First-principles data

DFT-r2SCAN run on NbRh5 in Cmmm, -0.8% biaxial strain parallel to (010) finished: a-axis length = 3.823 angstrom, b-axis lattice constant = 11.60 angstrom, unit-cell parameter c = 3.835 angstrom, ρ_calc = 11.86 g/cm^3, mean nearest-neighbor separation = 2.688 angstrom, shortest Nb–neighbor distance in the first coordination shell = 2.687 angstrom
DFT-r2SCAN run on Ti3VO8 in Immm finished: a-axis length = 5.922 angstrom, b-axis lattice constant = 6.443 angstrom, unit-cell parameter c = 6.475 angstrom, ρ_calc = 4.336 g/cm^3, mean nearest-neighbor separation = 1.936 angstrom, shortest O–neighbor distance in the first coordination shell = 1.916 angstrom
PBE+U run on Sr3CdV4O12 in P4/mmm finished: a-axis length = 5.599 angstrom, unit-cell parameter c = 7.584 angstrom
DFT-r2SCAN run on PbSn2Se3 in Immm, +2.25% biaxial strain parallel to (001) finished: a-axis length = 4.386 angstrom, b-axis lattice constant = 6.209 angstrom, unit-cell parameter c = 12.68 angstrom, ρ_calc = 6.554 g/cm^3, mean nearest-neighbor separation = 3.028 angstrom, shortest Se–neighbor distance in the first coordination shell = 3.011 angstrom
DFT-r2SCAN run on FeCo2PtNi4 in Pmmm finished: a-axis length = 3.590 angstrom, b-axis lattice constant = 3.650 angstrom, unit-cell parameter c = 6.991 angstrom, ρ_calc = 10.94 g/cm^3, mean nearest-neighbor separation = 2.482 angstrom
r2SCAN+D3(BJ) run on C5H8BrIN2OS in P-1 finished: a-axis length = 7.704 angstrom, b-axis lattice constant = 8.652 angstrom, unit-cell parameter c = 9.270 angstrom, ρ_calc = 2.366 g/cm^3, mean nearest-neighbor separation = 1.310 angstrom [observed: a = 7.786, b = 8.719, c = 9.403 Å (single crystal, 293 K, single-crystal X-ray diffraction, on the paper's own axes)]
r2SCAN+D3(BJ) run on C6H4ClN3 in P-1, external pressure of 1.5 GPa finished: a-axis length = 6.188 angstrom, b-axis lattice constant = 6.730 angstrom, unit-cell parameter c = 7.770 angstrom, ρ_calc = 1.899 g/cm^3, mean nearest-neighbor separation = 1.218 angstrom, shortest N–neighbor distance in the first coordination shell = 1.313 angstrom [observed: C6H4ClN3 (P-1): a = 6.376, b = 7.08, c = 7.992 Å (single crystal, 100 K, single-crystal diffraction, on the paper's own axes)]
DFT-PBEsol run on Mn4Fe8CoNi in C2 (remark: doubtful) finished: a-axis length = 4.238 angstrom, b-axis lattice constant = 17.09 angstrom, unit-cell parameter c = 4.237 angstrom, ρ_calc = 9.044 g/cm^3, mean nearest-neighbor separation = 2.421 angstrom, β (conventional cell) = 110.2 deg
HSE06+D3 run on Hf3PtS2Se6 in P2/m, under uniaxial strain of +1% in the [010] direction finished: a-axis length = 6.288 angstrom, b-axis lattice constant = 3.718 angstrom, unit-cell parameter c = 12.35 angstrom, ρ_calc = 7.299 g/cm^3, mean nearest-neighbor separation = 2.562 angstrom, shortest Pt–neighbor distance in the first coordination shell = 2.420 angstrom
DFT-r2SCAN run on Ru5NiSi6 in C2/m, under uniaxial strain of +2% in the [010] direction finished: a-axis length = 12.17 angstrom, b-axis lattice constant = 4.198 angstrom, unit-cell parameter c = 7.042 angstrom, ρ_calc = 8.234 g/cm^3, mean nearest-neighbor separation = 2.470 angstrom, shortest Ni–neighbor distance in the first coordination shell = 2.448 angstrom
r2SCAN+rVV10 run on W2TiMoTe8 in Pmm2 finished: a-axis length = 3.581 angstrom, unit-cell parameter c = 6.240 angstrom, ρ_calc = 8.098 g/cm^3, mean nearest-neighbor separation = 2.733 angstrom
DFT-r2SCAN run on SrCuAsF in P4/nmm finished: a-axis length = 4.101 angstrom, unit-cell parameter c = 8.625 angstrom, ρ_calc = 5.612 g/cm^3, mean nearest-neighbor separation = 2.456 angstrom
HSE06+D3 run on C6H10S2 in P21/c, +0.75% biaxial strain in the (001) plane finished: a-axis length = 5.294 angstrom, b-axis lattice constant = 13.95 angstrom, unit-cell parameter c = 11.44 angstrom, ρ_calc = 1.237 g/cm^3, mean nearest-neighbor separation = 1.169 angstrom, shortest C–neighbor distance in the first coordination shell = 1.082 angstrom
DFT-r2SCAN run on Sc5Ge3 in P6_3/mcm, +3% biaxial strain parallel to (0001) finished: a-axis length = 8.174 angstrom, unit-cell parameter c = 5.826 angstrom, ρ_calc = 4.361 g/cm^3, mean nearest-neighbor separation = 2.818 angstrom, shortest Ge–neighbor distance in the first coordination shell = 2.786 angstrom, longest Ge–X distance (X = first-shell neighbor) = 3.426 angstrom [observed: unstrained Sc5Ge3 (hexagonal, P63/mcm): a = 7.94, c = 5.88 Å]
DFT-r2SCAN run on LaYFe2CGe2 in Cm, under uniaxial strain of +1% in the [100] direction finished: a-axis length = 11.00 angstrom, b-axis lattice constant = 4.022 angstrom, unit-cell parameter c = 7.033 angstrom, ρ_calc = 6.815 g/cm^3, mean nearest-neighbor separation = 2.193 angstrom, shortest La–neighbor distance in the first coordination shell = 2.722 angstrom
DFT-HSE06 run on LiZnSeH in R-3m finished: a-axis length = 3.882 angstrom, unit-cell parameter c = 30.04 angstrom, ρ_calc = 3.871 g/cm^3, mean nearest-neighbor separation = 2.070 angstrom